Simulation summary

ScTiRh in No. 129 by hybrid DFT (HSE06) → calculated energy band gap 0.00 eV
SrCu2Se2 in P-3m1 by hybrid DFT (HSE06) → calculated energy band gap 1.66 eV
KI2 in C2/m by DFT-PBEsol → calculated energy band gap 1.79 eV
In4P3Bi in No. 215, using the In4As3Bi cell parameters by DFT-PBEsol → calculated energy band gap 0.00 eV
Ge2ZrTiO8 in No. 35, using the Hf2ZrTiO8 cell parameters by hybrid DFT (HSE06) → calculated energy band gap 3.29 eV
double perovskite Cs2NaInBr6 by hybrid DFT (HSE06) → calculated energy band gap 3.11 eV
Cs2PtCl2Br2 in No. 25, (001) biaxial strain, ε = -3% by hybrid DFT (HSE06) → calculated energy band gap 3.34 eV
KAlSnO4 in No. 82 by RS-DDH → calculated energy band gap 6.63 eV
CsO in No. 64, uniaxial ε_[010] = +2.25%, ε⊥ = 0 by GLLB-SC → calculated energy band gap 5.04 eV
YSc3O8 in Cm, +0.8% biaxial strain in the (010) plane by DFT (r2SCAN) → calculated energy band gap 3.93 eV
Ta3Cu2Al3 in No. 156 by hybrid DFT (HSE06) → calculated energy band gap 0.00 eV
BaSrGa4O8 in No. 162 by evGW@r²SCAN → calculated energy band gap 5.80 eV
InAl2As3 in No. 44 by HSE12 → calculated energy band gap 2.18 eV
ordered Si0.5Ge0.125Sn0.375 in No. 25, pressurized to 2 GPa by HISS → calculated energy band gap 0.59 eV
InAu2AsS4 in No. 1, using the InAu2AsSe4 cell parameters by hybrid DFT (HSE06) → calculated energy band gap 2.04 eV
InBr2Cl in No. 1 by DD-r²SCANH → calculated energy band gap 5.16 eV
rhombohedral CdSnO3, under biaxial strain of +2.4% in the (10-10) plane, other dimensions fixed by TPSS → calculated energy band gap 1.06 eV; vs experimental value: unstrained CdSnO3 (ilmenite, R-3): band gap = 3.07 eV
ordered In0.5Al0.5P in No. 115, under biaxial strain of +3% in the (001) plane, other dimensions fixed by GW (G₀W₀@r²SCAN) → calculated energy band gap 2.32 eV; vs experimental value: In0.5Al0.5P (zincblende random alloy, F-43m): smallest direct gap = 2.6 eV (film, low-temperature optical absorption)
RbAg3Mg4Sb4 in No. 107 by MS-B86bl → calculated energy band gap 0.00 eV
ScGa2AlN4 in P-42m, -2.4% biaxial strain in the (100) plane by PBE0 → calculated energy band gap 4.60 eV
ordered Cd0.5Zn0.5Te in No. 25, under biaxial strain of +2% in the (001) plane, other dimensions fixed by mBEEF → calculated energy band gap 1.19 eV
SnHfSi2O8 in No. 12, using the SnGeSi2O8 cell parameters by r²SCAN50 → calculated energy band gap 9.17 eV
Nb2WB6 in No. 166 by rSCAN → calculated energy band gap 0.00 eV
ordered chalcopyrite ZnSnP2, pressurized to 2 GPa by hybrid DFT (HSE06) → calculated energy band gap 1.86 eV; vs experimental value: ZnSnP2 (I-42d) at ambient pressure: band gap = 1.66 eV